Calculated properties

Compound; Space group; System; measured; Theory; Remark; Result
triclinic CdAg2GeTe3Se; P1; -; -; r2SCAN+rVV10; -; volume 30.1 Å³ per atom
Cd4MnTe5; I-4; -; Cd0.8Mn0.2Te (alloy, F-43m): band gap 1.9 eV (0 K, band-edge photoluminescence); HSE06 hybrid DFT; -; theoretical band gap 1.93 eV
rhombohedral Al2Hf5C3; R-3m; dilute-limit As incorporation; -; r2SCAN meta-GGA; -; "heat of solution of As on C's site 0.15 eV; heat of solution of As on C's site at saturation 2.35 eV; change of volume by one atom of As on C's site 13.3 Å³"
tetragonal Ta4GeB (102); P4/nbm; -; -; r2SCAN meta-GGA; -; surface energy 2.75 J/m²
cubic W7Ta; Im-3m; Be at an interstitial site (Be_i); -; r2SCAN meta-GGA; -; "binding energy of one added Be atom -4.02 eV; volume that one added Be atom takes up 11.8 Å³; change of the cell's net moment with one Be atom added 0.00 μB"
orthorhombic InSbS3; Pnma; -; -; HSE06 hybrid DFT; -; "theoretical least direct gap 2.27 eV; theoretical band gap with spin-orbit coupling 2.10 eV"
SrPtCd; Pnma; -; -; r2SCAN+rVV10; -; bulk modulus 71 GPa
orthorhombic Al2MgS4 (100); Pnma; -; -; r2SCAN+rVV10; -; ionization potential 6.65 eV
tetragonal Al3Ir4Li; I4/mmm; -; -; r2SCAN meta-GGA; -; "root-mean-square Fermi velocity 11.09 10⁵ m/s; plasma frequency along a 7.42 eV; plasma frequency along b 7.42 eV; plasma frequency along c 6.83 eV"
hexagonal IrLi; P-6m2; -; -; r2SCAN meta-GGA; -; formation energy -0.25 eV per atom
rhombohedral Sr6P3N; R-3; -; -; r2SCAN meta-GGA; -; "density 3.32 g/cm³; energy above competing phases 39 meV/atom; cohesive energy 3.69 eV/atom"
rhombohedral Zn7Ta6 (11-20); R-3m; -; -; r2SCAN meta-GGA; -; surface energy 2.36 J/m²
La2TlIn; P4/mmm; -; -; HSE06 hybrid DFT; -; theoretical band gap 0.00 eV
CaO3; Aea2; -; -; HSE06 hybrid DFT; -; theoretical band gap 4.79 eV
monoclinic CdBaP; C2/m; -; -; r2SCAN meta-GGA; -; formation energy -0.88 eV per atom
Zn2Ni3SbO8; P4332; -; -; r2SCAN meta-GGA; -; "shear modulus 68 GPa; Young's modulus 182 GPa"
AlNb4C3 MAX phase (0001); -; -; -; RPA, on RPBE's structures; -; adsorption energy of CO in the RPA -1.85 eV
alpha-NaAlO2; R-3m; -; NaAlO2 (Pna21): formation enthalpy -1135.1 kJ/mol (298 K); r2SCAN+rVV10; -; formation energy -2.84 eV per atom
monoclinic Zr2Hf3N4; C2/m; dilute-limit La incorporation; -; r2SCAN meta-GGA; -; "heat of solution of La 1.73 eV; heat of solution of La at saturation 1.73 eV; change of volume by one atom of La 9.0 Å³"
trigonal AlCaSiH (01-13); P3m1; -; -; r2SCAN meta-GGA; may be polar; surface energy 0.96 J/m²
triclinic Ac4N7; P-1; -; -; r2SCAN meta-GGA; -; formation energy -1.02 eV per atom
hexagonal Cd4CaO5; P-6m2; -; -; r2SCAN meta-GGA; -; "electrons' distance to the next band at their edge 1.03 eV; holes' least distance to the next band, among the states near their edge 0.07 eV; hole mass in the lightest direction 0.62 mₑ; hole mass in the heaviest direction 3.16 mₑ; distance from the holes' edge to the other spin's 0.00 eV; holes' distance to the next band at their edge 0.18 eV"
half-Heusler NiScSb; F-43m; -; -; r2SCAN+rVV10; -; formation energy -0.99 eV per atom
trigonal Nb7Ba8O24 (10-12); P-3m1; -; -; PET-MAD, on structures that it relaxed and DFT didn't; on (10−12), C next to Nb, H to Ba and Nb; "barrier to splitting gaseous CH4 by a learned potential, which relaxed the structures 0.404 eV; barrier to splitting adsorbed CH4 by a learned potential, which relaxed the structures 0.98 eV; transition-state energy for splitting CH4 by a learned potential, which relaxed the structures 0.40 eV; energy of CH4's fragments side by side by a learned potential, which relaxed the structures -0.37 eV"